According to HSE06, V_Au× in Pt9AuCu2 (P4/mmm, No. 123) (48-site supercell, all Δμ = 0 relative to the elemental phases) (remark: doubtful: it includes the strain energy of another functional's geometry) has an E_f of 0.9 eV. At the r2SCAN+rVV10 level, the CsAcS2 (11-20) surface (R3m, No. 160) (4.4 Å thick) shows a surface energy σ of 0.6 J/m². At the PBE0 level, a neutral N vacancy (next to 1 B) in AlBN2 (P3m1) (36-atom cell) shows a calculated maximum bandgap in the neighbourhood of the Fermi energy of 2.832 eV, a calculated E_LUMO − E_HOMO of 2.424 eV, a net spin magnetisation per cell of 1 μB and a highest spin moment of any atom of 0.277 μB. At the r2SCAN level, Ag_Ir in SrIrNi (Imma, No. 74) (1 of 12 replaced) shows a lattice parameter a of 5.347 Å, a unit-cell edge length b of 5.344 Å, a c-axis length of 7.532 Å, a mean dopant-site bond length (CN = 6) of 2.755 Å and a ΔV/V (per-atom volumes) of 0.745 %. At the PBEsol level, MgGdAg (P-62m, No. 189) (remark: not the ground state) shows a volume per atom of 23 Å³/atom. At the PBEsol level, the (110) surface of CrNiN2 (I-42d) (9.1 Å film) shows an electronic DOS in a window of about ±0.2 eV centered on the Fermi energy of 0.589 states/eV per atom, a degree of spin polarisation around EF of 15.52 % and a highest spin moment of any atom of 0.479 μB. According to SevenNet-0 (machine-learned potential), Mg2Y2Pd8SnPb3 (Cm, No. 8) has a ΔHf of -0.6 eV atom⁻¹. At the PBEsol level, V_Br× in a sheet of ZrSHBr (48-atom supercell) shows a net spin magnetisation per cell of 1 μB and a highest spin moment of any atom of 0.075 μB. At the HSE06 level, Si_Al (site 2 of 6) in AgCu3Al6 (P3m1, No. 156) (1 of 18 replaced) shows a substitutional energy of 1.0 eV. According to optB88-vdW, ordered Na0.5Li0.5S (I-4m2, No. 119) has an enthalpy of mixing ΔH_mix from the I4/mmm end members LiS and NaS of 46.78 meV atom⁻¹. Experimentally, CrCl3 (R-3) has an ordered moment of 2.86 μB (single crystal, for Cr, 5.5 K, single-crystal neutron diffraction). According to rev-vdW-DF2, rhombohedral chromic chloride has a highest spin moment of any atom of 2.842 μB, a magnetocrystalline anisotropy K per atom (K > 0 for an easy axis) of 0.008 meV atom⁻¹, a magneto-crystalline anisotropy energy (MAE) per volume (positive values favour an easy axis) of 0.055 MJ/m³ and an orbital magnetic moment of the most magnetic element of -0.021 μB. At the MS-PBEl level, Ta3Ru4Al (P4/mmm, No. 123) (remark: doubtful: it includes the strain energy of another functional's geometry) shows a ΔHf of -0.5 eV atom⁻¹. At the r2SCAN level, Cu_Co in CoAlSi (P21/m, No. 11) (1 of 12 replaced) shows a lattice parameter a of 4.569 Å, a unit-cell edge length b of 3.836 Å, a c-axis length of 4.851 Å, a mean dopant-site bond length (CN = 10) of 2.475 Å and a ΔV/V (per-atom volumes) of 0.384 %. According to PBEsol, Cu2SiSe3 (Imm2, No. 44) has a volume per atom of 20 Å³/atom. At the rSCAN level, KHCl2 (C2/m, No. 12) shows a calculated E_gap of 6.0 eV. In the lab, TiCoSn (F-43m) shows a volume of 18.08 Å³/atom (diffraction). At the r2SCAN level, TiCoSn (P63/mmc, No. 194) shows a volume per atom of 15 Å³/atom. According to r2SCAN, Sc2ZnAl (P4/mmm) has an electronic DOS in a window of about ±0.4 eV centered on the Fermi energy of 0.565 states/eV per atom. According to optB88-vdW, Pb_Sn in TiSnTaSe6 (P3m1, No. 156) (1 of 4 replaced) (remark: doubtful: it includes the strain energy of another functional's geometry) has a substitutional energy of 1.1 eV. At the HSE06 level, the SrIn2I4 (001) surface (C2/m, No. 12) (16.4 Å thick) shows a calculated minimum vertical band gap of 3.307 eV. At the r2SCAN+D3(BJ) level, a sheet of ZrGeSSe3 (Cmc21) (2 layers) shows a cleavage energy of 0.4 J/m². At the HSE06 level, ordered Rb2Al2.5In0.5 (Imm2, No. 44) shows a volume per atom of 33 Å³/atom. At the PET-OMAD-S (machine-learned potential) level, Ag2Cu3 (P4/mmm, No. 123) (remark: without LO-TO splitting) shows a maximum zone-center phonon frequency (no LO-TO splitting) of 240 cm⁻¹. According to SevenNet-l3i5 (machine-learned potential), LaRh3In4 (Im-3m, No. 229) has a highest zone-center phonon frequency of the computed cell of 207.2 cm⁻¹. At the vdW-DF-cx level, F_i× in sodium orthothioborate (C2/c, No. 15) (28-atom supercell) (remark: doubtful) shows a net spin magnetisation per cell of 0.020 μB and a highest spin moment of any atom of 0.004 μB.